Simulation summary

At the DFT (r2SCAN) level, CsLuSe$_2$ (P6$_3$/mmc) shows a lowest q = 0 optical phonon frequency ν$_{opt}$ (minus sign if imaginary) of 30.02 cm⁻¹, an average high-frequency dielectric constant of 5.140, a direction-averaged n(0) of 2.267 and a refractive index difference n$_e$ − n$_o$ of -0.158.
At the DFT (r2SCAN) level, Fr$_2$Li$_3$IBr$_4$ (Cm) shows an electron band mass of 0.35 m_0.
At the AFQMC level, BeCdSeTe (Pmm2) shows a cohesive energy (E$_{coh}$) of 3.005 eV atom⁻¹.
At the N12 level, RbKAgP (P2$_1$/m) shows a shear modulus (VRH average) of 9.68 GPa, a VRH Young's modulus of 25.22 GPa, a Voigt-Reuss-Hill Poisson ratio ν$_{VRH}$ of 0.303, a polycrystalline longitudinal elastic wave velocity v$_l$ of 3.026 km/s, a polycrystalline transverse sound velocity of 1.609 km/s and a Debye temperature from elastic constants of 173.7 K.
At the DFT-PBEsol level, aluminium monoxycarbide (P$\bar{4}$m2) shows a formation energy of -1.25 eV atom⁻¹.
According to DFT-PBEsol, CsAlF4 (P4/mmm) has an average high-frequency dielectric constant of 2.286, a direction-averaged n(0) of 1.512 and a refractive index difference n$_e$ − n$_o$ of -0.028.
According to DFT-PBEsol, tetragonal platinous sulfide ((100) in-plane biaxial strain of -1.5%) has a lowest q = 0 optical phonon frequency ν$_{opt}$ (minus sign if imaginary) of 107.8 cm⁻¹.
At the MACE-MPA-0 (machine-learned potential) level, V$_2$GeO (R3m) (remark: doubtful: it relaxed to a cell whose proportions differ from the given one's by over 8%; without LO-TO splitting) shows an ω$_{max}$(Γ) of 280 cm⁻¹.
At the MN15-L level, HgSiSbH (P3m1) (remark: doubtful) shows an orientationally averaged effective hole mass (harmonic average) of 0.302 m_0.
According to hybrid DFT (HSE06), Ge$_5$C (I$\bar{4}$m2) has a density of states within about 0.2 eV of the Fermi energy of 0.015 states/eV per atom.
At the DFT (LDA) level, AlBP$_2$ (Pmn2$_1$) (uniaxial [001] strain of +2.4%) shows a volume per atom of 15.6 Å³/atom.
According to HSE06+D3, argon (Pm$\bar{3}$n) has a calculated E$_g$ of 9.97 eV. As measured, Ar (solid) has a band gap of 14.15 eV (20 K, from exciton series limit, vacuum ultraviolet reflectance).
According to hybrid DFT (HSE06), WCo4Al3 (I4/mmm) has a density of states within about 0.2 eV of the Fermi energy of 0.236 states/eV per atom, a spin polarization ratio near the Fermi energy of 49.59 % and a largest atomic spin magnetic moment of 1.115 Bohr magnetons.
According to DFT-PBEsol, GaAlPN (P-4m2) has a calculated E$_g$ of 0.00 eV.
At the DFT (r2SCAN) level, Ba$_2$PtCuSb$_2$ (Amm2) shows a volume per atom of 29.7 Å³/atom.
At the DD-RSH-CAM level, cadmium hafnate (R$\bar{3}$) shows a calculated lowest direct bandgap of 6.033 eV.
According to DFT-PBEsol, Nb$_3$Cr (Immm) has a volume per atom of 16.0 Å³/atom.
At the RPA@r2SCAN level, FeGaGe (F$\bar{4}$3m) shows a formation energy of 0.09 eV atom⁻¹.
According to rev-vdW-DF2, LuTaSe4 (P2/c) has a formation energy of -1.04 eV atom⁻¹.
According to LDA+SOC, NH4At (Imm2) (remark: doubtful: it includes the strain energy of another functional's geometry) has a formation energy of -0.50 eV atom⁻¹.
According to DFT-PBEsol, LaPtIn$_3$ (I4mm) (biaxially strained by +2% in the (001) plane, cell otherwise fixed) has a lowest q = 0 optical phonon frequency ν$_{opt}$ (minus sign if imaginary) of 23.40 cm⁻¹.
At the EV93 level, KScO$_2$ (P6$_3$/mmc) (at the lattice parameters of RbScO$_2$) shows a calculated lowest direct bandgap of 4.430 eV.
According to DFT (r2SCAN), AlZn$_3$ (R$\bar{3}$m) ((0001) in-plane biaxial strain of +3%) has a density of states within about 0.2 eV of the Fermi energy of 0.267 states/eV per atom.
According to DFT (LDA), LaRhSi$_3$ (I4mm) has a calculated E$_g$ of 0.00 eV. Measurements on it find a band gap of 0 eV (a metal, no gap).